Calculated properties

Bi2SeO6 [Ccce] by DFT-PBEsol → lattice parameter along the a axis 5.704 Å, lattice constant b 15.24 Å, unit-cell parameter c 5.720 Å, theoretical density 7.920 g cm⁻³, average nearest-neighbor distance 1.962 Å
Y$_4$Si$_5$Ge [C2/m] by DFT-r2SCAN → lattice parameter along the a axis 7.248 Å, lattice constant b 8.451 Å, unit-cell parameter c 7.225 Å, theoretical density 4.655 g cm⁻³, average nearest-neighbor distance 2.685 Å, β (conventional cell) 113.6 deg
C$_{28}$H$_{12}$F$_4$N$_4$O$_2$S$_2$ [P$\bar{1}$], at 2 GPa by HSE06+D3 → lattice parameter along the a axis 6.679 Å, lattice constant b 7.658 Å, unit-cell parameter c 11.33 Å, theoretical density 1.822 g cm⁻³, average nearest-neighbor distance 1.234 Å, shortest center-to-vertex distance in the F coordination polyhedron 1.325 Å [expt.: C28H12F4N4O2S2 (P-1): a = 7.971, b = 11.72, c = 7.066 Å (single crystal, 298 K, single-crystal X-ray diffraction, on the paper's own axes)]
Sc$_6$C [P$\bar{3}$1m] by DFT-r2SCAN → lattice parameter along the a axis 5.758 Å, unit-cell parameter c 5.451 Å, theoretical density 2.989 g cm⁻³, average nearest-neighbor distance 2.260 Å
C$_{10}$H$_{18}$ [P2$_1$/c] by HSE06+D3 → lattice parameter along the a axis 5.201 Å, lattice constant b 10.31 Å, unit-cell parameter c 9.218 Å, theoretical density 1.108 g cm⁻³, average nearest-neighbor distance 1.096 Å, β (conventional cell) 123.0 deg [expt.: a = 5.264 Å (100 K, synchrotron powder X-ray diffraction, on the paper's own axes)]
Ni$_2$PdCu$_6$Sn$_3$ [Imm2], at 20 GPa by DFT-r2SCAN → lattice parameter along the a axis 3.769 Å, lattice constant b 3.772 Å, unit-cell parameter c 21.16 Å, theoretical density 10.61 g cm⁻³, average nearest-neighbor distance 2.558 Å, mean Pd-site bond distance (CN = 12) 2.635 Å
Cd$_2$Sn$_2$PSb$_3$ [C2], (001) plane strained biaxially by +2.4% by DFT-r2SCAN → lattice parameter along the a axis 14.38 Å, lattice constant b 6.590 Å, unit-cell parameter c 6.248 Å, theoretical density 5.375 g cm⁻³, average nearest-neighbor distance 2.688 Å, shortest center-to-vertex distance in the Sn coordination polyhedron 2.589 Å
Rh$_3$Ni$_5$ [I$\bar{4}$m2] by DFT-PBEsol → lattice parameter along the a axis 3.588 Å, unit-cell parameter c 14.51 Å, theoretical density 10.70 g cm⁻³, average nearest-neighbor distance 2.516 Å
La$_2$Pd$_4$GaAl$_3$ [P$\bar{4}$m2], uniaxial [001] strain of -1.2% by DFT-r2SCAN → lattice parameter along the a axis 4.473 Å, unit-cell parameter c 9.827 Å, theoretical density 7.212 g cm⁻³, average nearest-neighbor distance 2.673 Å, shortest center-to-vertex distance in the Pd coordination polyhedron 2.481 Å, maximum first-shell bond length around palladium 2.566 Å
TaNb$_6$WC$_4$ [P3m1], at 2 GPa by DFT-r2SCAN → lattice parameter along the a axis 3.113 Å, unit-cell parameter c 19.65 Å, theoretical density 9.769 g cm⁻³, average nearest-neighbor distance 2.177 Å, shortest center-to-vertex distance in the Ta coordination polyhedron 2.179 Å, maximum first-shell bond length around tantalum 2.179 Å
LaLu2TaO7 [Cmcm], -0.75% biaxial strain in the (001) plane by DFT-r2SCAN → lattice parameter along the a axis 7.425 Å, lattice constant b 10.39 Å, unit-cell parameter c 7.572 Å, theoretical density 8.889 g cm⁻³, average nearest-neighbor distance 2.080 Å, shortest center-to-vertex distance in the Ta coordination polyhedron 1.975 Å
Cs$_2$CaZn$_2$S$_4$ [C2/m], uniaxial [010] strain of -1% by DFT-HSE06 → lattice parameter along the a axis 15.63 Å, lattice constant b 4.021 Å, unit-cell parameter c 8.114 Å, theoretical density 3.877 g cm⁻³, average nearest-neighbor distance 2.646 Å, shortest center-to-vertex distance in the Zn coordination polyhedron 2.287 Å
Rb2FeF5 [P4/mmm] by DFT-HSE06 → lattice parameter along the a axis 6.308 Å, unit-cell parameter c 3.966 Å, theoretical density 3.386 g cm⁻³, average nearest-neighbor distance 2.195 Å, shortest center-to-vertex distance in the F coordination polyhedron 1.914 Å, maximum first-shell bond length around fluorine 1.983 Å
ZrTiIr$_4$Cu$_2$ [P4/mmm] by DFT-r2SCAN → lattice parameter along the a axis 3.968 Å, unit-cell parameter c 14.65 Å, theoretical density 14.90 g cm⁻³, average nearest-neighbor distance 2.680 Å, shortest center-to-vertex distance in the Cu coordination polyhedron 2.644 Å, maximum first-shell bond length around copper 2.806 Å
Mg$_2$LaNi [Cmcm] by DFT-r2SCAN → lattice parameter along the a axis 4.291 Å, lattice constant b 10.09 Å, unit-cell parameter c 8.210 Å, theoretical density 4.600 g cm⁻³, average nearest-neighbor distance 2.757 Å [expt.: a = 4.227, b = 10.303, c = 8.36 Å (diffraction, on the paper's own axes)]
Fe$_7$Co$_5$PtNi [P4mm] by DFT-r2SCAN → lattice parameter along the a axis 2.827 Å, unit-cell parameter c 20.61 Å, theoretical density 9.467 g cm⁻³, average nearest-neighbor distance 2.465 Å, shortest center-to-vertex distance in the Co coordination polyhedron 2.436 Å, maximum first-shell bond length around cobalt 2.862 Å
TiSnPtSe6 [P3m1] by r2SCAN+D3(BJ) → lattice parameter along the a axis 3.706 Å, unit-cell parameter c 17.59 Å, theoretical density 6.630 g cm⁻³, average nearest-neighbor distance 2.591 Å
C$_{14}$H$_{10}$Br$_2$ [P2$_1$/c], at 0.5 GPa by HSE06+D3 → lattice parameter along the a axis 5.557 Å, lattice constant b 16.57 Å, unit-cell parameter c 7.077 Å, theoretical density 1.953 g cm⁻³, average nearest-neighbor distance 1.188 Å, shortest center-to-vertex distance in the Br coordination polyhedron 1.901 Å
Cs$_2$MnF$_6$ [P$\bar{3}$m1], (0001) plane strained biaxially by +2% by DFT-PBEsol → lattice parameter along the a axis 6.181 Å, unit-cell parameter c 4.905 Å, theoretical density 4.448 g cm⁻³, average nearest-neighbor distance 2.114 Å, shortest center-to-vertex distance in the Cs coordination polyhedron 3.129 Å [expt.: unstrained Cs2MnF6 (K2PtCl6 type, Fm-3m): density 4.068 g/cm³ (X-ray density)]
CaZnSiGeN$_4$ [I$\bar{4}$], (001) plane strained biaxially by +2% by DFT-HSE06 → lattice parameter along the a axis 4.960 Å, unit-cell parameter c 7.747 Å, theoretical density 4.569 g cm⁻³, average nearest-neighbor distance 1.895 Å, shortest center-to-vertex distance in the Zn coordination polyhedron 2.179 Å, maximum first-shell bond length around zinc 2.179 Å
CoAg$_6$Al [P4/mmm], (001) plane strained biaxially by +1.5% by DFT-PBEsol → lattice parameter along the a axis 4.044 Å, unit-cell parameter c 7.719 Å, theoretical density 9.642 g cm⁻³, average nearest-neighbor distance 2.783 Å, shortest center-to-vertex distance in the Al coordination polyhedron 2.820 Å, maximum first-shell bond length around aluminum 2.860 Å
Fe$_6$GaGe [P$\bar{6}$m2] by DFT-r2SCAN → lattice parameter along the a axis 5.171 Å, unit-cell parameter c 4.224 Å, theoretical density 8.105 g cm⁻³, average nearest-neighbor distance 2.508 Å, shortest center-to-vertex distance in the Ge coordination polyhedron 2.586 Å, maximum first-shell bond length around germanium 2.620 Å
C$_{14}$H$_{10}$N$_2$ [P2$_1$/c], at 2 GPa by r2SCAN+D3(BJ) → lattice parameter along the a axis 10.33 Å, lattice constant b 5.387 Å, unit-cell parameter c 7.640 Å, theoretical density 1.628 g cm⁻³, average nearest-neighbor distance 1.139 Å, shortest center-to-vertex distance in the C coordination polyhedron 1.077 Å [expt.: C14H10N2 (P21/c): a = 10.756, b = 5.601, c = 8.329 Å (single crystal, 296 K, single-crystal X-ray diffraction, on the paper's own axes)]
α-TeO$_2$ [P4$_1$2$_1$2], uniaxial [001] strain of +1% by DFT-HSE06 → lattice parameter along the a axis 4.856 Å, unit-cell parameter c 7.763 Å, theoretical density 5.790 g cm⁻³, average nearest-neighbor distance 1.869 Å, shortest center-to-vertex distance in the O coordination polyhedron 1.869 Å, maximum first-shell bond length around oxygen 2.111 Å [expt.: unstrained TeO2 (paratellurite, P41212): density 6.018 g/cm³ (298 K, X-ray diffraction); unstrained TeO2 (tetragonal, P41212): a = 4.812, c = 7.615 Å (powder, XRD Rietveld refinement)]